Within AMSET without the carriers' screening of phonons (r2SCAN's bands fitted to HSE06's, with spin-orbit coupling), Cd3MgSe4 (P-43m) is found to have a relative contribution of polar optical phonons to hole scattering in the pure crystal at 600 K of 95 %, a ratio of the maximum p-type power factor along the best axis to the worst-axis power factor at the same carrier concentration (AMSET, 600 K) of 1.0, a p-type PF_max (AMSET, best axis, 600 K) of 8.7 μW/(cm K²), an electrical conductivity σ computed with AMSET for 10¹⁹ cm⁻³ hole doping at 600 K of 12 S/cm and a μ_h (p = 10¹⁹ cm⁻³, 600 K, AMSET) of 8 cm² V⁻¹ s⁻¹.

Ru4ThAs10P2 (C2/m) was studied in r²SCAN, where its cell volume per atom equals 17.8 Å3/atom.

Within r²SCAN, PaLaO4 (I4_1/amd) is found to have a shear modulus of 55 GPa and an elastic modulus of 152 GPa.

HfZrAl6 (P4/mmm) (spin-orbit: if heavy) was studied in the bands' velocities (r2SCAN, with PBEsol's spin-orbit correction), where its r2SCAN plasma energy including any spin-orbit correction equals 4.74 eV.

Within r²SCAN, NbInS2 (P-6m2) is found to have an RMS Fermi velocity v_F,rms of 4.44 10⁵ m/s.

Sb2OS2 (Pnma) was studied in r2SCAN+rVV10, where its enthalpy of formation equals -0.68 eV atom⁻¹.

Ca10Sr5Li2Si4S18 (R-3m) was studied in r2SCAN+rVV10, where its enthalpy of formation equals -2.06 eV atom⁻¹.

Within GGA-PBEsol, WTi7N8 (Fm-3m) is found to have a mass density of 7.00 g cm⁻³, a ΔE vs. competing phases of 36 meV/atom and a density of states at the Fermi level of 0.41 per eV per atom.

Within Boltzmann equation in PET-MAD, on a structure that the potential relaxed and DFT didn't, Ag2Y3CuTe6 (P31m) (temperature: 300) is found to have a mean LTC at 300 K (phonon Boltzmann equation, machine-learned force field) of 1.22 W/m·K, a largest eigenvalue of the κ_l tensor at 300 K (MLIP + BTE) of 1.42 W/m·K, a phonon thermal conductivity κ_ph in the direction where it is lowest, from the Boltzmann equation with an ML potential at 300 K of 0.82 W/m·K, a lattice thermal conductivity anisotropy ratio κ_max/κ_min at 300 K (BTE, machine-learned potential) of 1.73, a direction-averaged LTC in the isotopically pure limit at 300 K (MLP-based phonon BTE) of 1.22 W/m·K and a MLIP-BTE average phonon linewidth normalized by frequency at 300 K of 3.79 %.

Within r²SCAN, AlBeAgO3 (P3m1) is found to have a cell volume per atom of 9.6 Å3/atom.

Re2W2CN (P-6m2) was studied in GGA-PBEsol, where its cell volume per atom equals 11.7 Å3/atom.

Within r²SCAN, Ir2ScLu (Fm-3m) is found to have a lowest principal value of ρ_e-ph at 300 K from the r2SCAN functional of 3.64 μΩ cm, a r2SCAN electrical resistivity anisotropy ratio (max/min) of 1.00, a phonon-limited resistivity at 77 K from the Ziman formula (r2SCAN) of 0.66 μΩ cm, a temperature coefficient of the phonon-limited resistivity at 300 K in r2SCAN of 0.357 % per K, an electron momentum relaxation time at 300 K (Drude model) of 89.5 fs and a ħω_p (r²SCAN) of 3.87 eV.

Within an independent-particle absorption spectrum (r2SCAN+U, shifted to HSE06's gap), VTiO3 (R-3) (gap: HSE06, wavelength: 589, thickness: 30) is found to have a calculated blueshift of the optical absorption onset from the electronic band gap of 0.26 eV, a 589 nm refractive index of 4.31 and an optical anisotropy Δn (589 nm) of 1.222.

Within r2SCANh, Ti3Zn2O8 (P31c) is found to have a high-frequency dielectric constant of 4.74, a lowest optical phonon frequency at Γ of 76 1/cm and a highest optical phonon frequency for q → 0 including the nonanalytic term of 784 1/cm.

the (0001) Ir2Re surface (P6_3/mmc) was studied in r2SCAN+rVV10, where its surface energy equals 2.44 J/m².

MoNbO4 (P-42_1m) was studied in r2SCAN+U, where its incompressibility equals 219 GPa.

β-GeTe was studied in r2SCAN+rVV10, where its shear modulus equals 48 GPa and its elastic modulus equals 111 GPa. In experiments on GeTe (R3m), the shear modulus is 23.4 GPa (ultrasonic pulse-echo time of flight) and the Young's modulus is 50.9 GPa (resonant ultrasound spectroscopy at room temperature).

PbS2 (P-3m1) was studied in r²SCAN, where its enthalpy of formation equals -0.07 eV atom⁻¹.

Within r²SCAN, the (01-15) surface of CaLa2Si2S2 (R-3m) is found to have a work function φ of 3.38 eV.

Within GGA-PBEsol, the (10-10) Ir2Sb3 surface (P6_3/mmc) is found to have a surface energy of 0.71 J/m².

SF7B (R3m) was studied in the Bethe-Salpeter equation for an X-ray absorption spectrum (on r2SCAN's bands), where its S K-edge XANES first-peak cross section (BSE) equals 1.47 Mb.

Within r²SCAN, KBaBi2O6 (Fm-3m) is found to have a calculated bandgap of 0.00 eV.

Within HSE06, CrH3 (R-3c) is found to have a calculated E_g (direct) of 3.03 eV.

Within r2SCAN+rVV10, the (130) GaAs5 surface (Pna2_1) (remark: perhaps lowered by a distortion) is found to have a surface energy of 0.33 J/m².

Within Boltzmann equation in r2SCAN, ZnHgTe2 (Pna2_1) is found to have a r2SCAN BTE coherent share of κ_lat at 300 K of 9.73 %, an anisotropy factor κ_lat(max)/κ_lat(min) at T = 300 K from the BTE with the r2SCAN meta-GGA of 1.32, a lattice thermal conductivity along the least conductive direction at 300 K (BTE, r2SCAN) of 0.77 W/m·K, a mean relative spectral width of the phonon modes at 300 K from Boltzmann transport theory at the r²SCAN level of 4.03 % and an average lattice thermal conductivity at 300 K from the Boltzmann transport equation with r2SCAN of 0.90 W/m·K.

GaCu2La3O9 (P-3c1) was studied in r2SCAN+U, where its cell volume per atom equals 11.7 Å3/atom.

Within r²SCAN, BeTi3B5 (Pmma) is found to have an enthalpy of formation of -0.95 eV atom⁻¹.

Within r2SCAN+rVV10, Zn2AsI (Pna21) is found to have a net magnetic moment μ of 0.00 μB/atom.

Within r2SCAN with the coupling to phonons, ScTi4C5 (I4/m) (spin-orbit: if heavy) is found to have a γ (r2SCAN, with SOC correction if any) of 7.29 mJ/(mol K²).

NiFeB2 (Pmn2_1) was studied in r²SCAN, where its maximum on-site magnetic moment equals 1.70 μ_B, its μ_0M equals 0.00 T, its magnitude of the spin polarisation P at the Fermi energy equals 0.00 % and its ferromagnetic stabilization energy relative to the lowest competing magnetic order equals -38 meV per magnetic atom.

Within r2SCAN+U, Ta6Mn3O11 (P-3m1) is found to have a shear modulus of 82 GPa and an elastic modulus of 216 GPa.

Cu2Co2Hf3Sb4 (P-4m2) was studied in r²SCAN, where its enthalpy of formation equals -0.49 eV atom⁻¹.